Calculated properties

hexagonal ZnSiN2 [P-6m2] / PBE / energy of formation 0.1 eV/atom
Sr2CaF6 [Immm] / r2SCAN (remark: doubtful: it includes the strain energy of another functional's geometry) / energy of formation -4.2 eV/atom
cubic Li2Ca [Fd-3m] / PBEsol / energy of formation 0.0 eV/atom; vs measured: Li2Ca (P63/mmc): formation enthalpy = -8.099 kJ/mol (solution calorimetry in liquid Al)
CdMnAsCl [P-6m2] / LDA (remark: doubtful: it includes the strain energy of another functional's geometry) / energy of formation -0.2 eV/atom
trigonal La2ScIn9 [P-3m1] / LDA (remark: doubtful: it includes the strain energy of another functional's geometry) / energy of formation -0.5 eV/atom
rhombohedral Ge5HfN8 [R-3m] / PBEsol (remark: doubtful) / energy of formation -0.3 eV/atom
rocksalt SnS / PET-OMat-S (machine-learned potential) / energy of formation -0.4 eV/atom; vs measured: SnS (Pnma): formation enthalpy = -100 kJ/mol (298 K)
α-MoB2 [P6/mmm] / PBE / energy of formation -0.3 eV/atom; vs measured: formation enthalpy = -0.332 eV/atom (hexagonal, 298 K)
monoclinic WNbAl6 [C2/m] / r2SCAN (remark: doubtful: it includes the strain energy of another functional's geometry) / energy of formation -0.3 eV/atom
trigonal AlBN2 [P-3m1] / LDA (remark: doubtful: it includes the strain energy of another functional's geometry) / energy of formation -0.7 eV/atom
Pt2Si3 [P63/mmc] / rVV10 (remark: doubtful: it includes the strain energy of another functional's geometry) / energy of formation -0.4 eV/atom
tetragonal Gd2Pd2In [P4/mbm] / PBE+U / energy of formation -0.8 eV/atom
trigonal PtCuAl [P3m1] / r2SCAN (remark: doubtful: it includes the strain energy of another functional's geometry) / energy of formation -0.4 eV/atom
tetragonal Ag6ZnTl [P4/mmm] / PBE / energy of formation 0.0 eV/atom
tetragonal Gd2MnFeSi2 [P-4m2] / SevenNet-l3i5 (machine-learned potential) / energy of formation -0.6 eV/atom
orthorhombic ordered MoSe0.5Te1.5 [Imm2] / PBE (remark: doubtful: it includes the strain energy of another functional's geometry) / energy of formation -0.3 eV/atom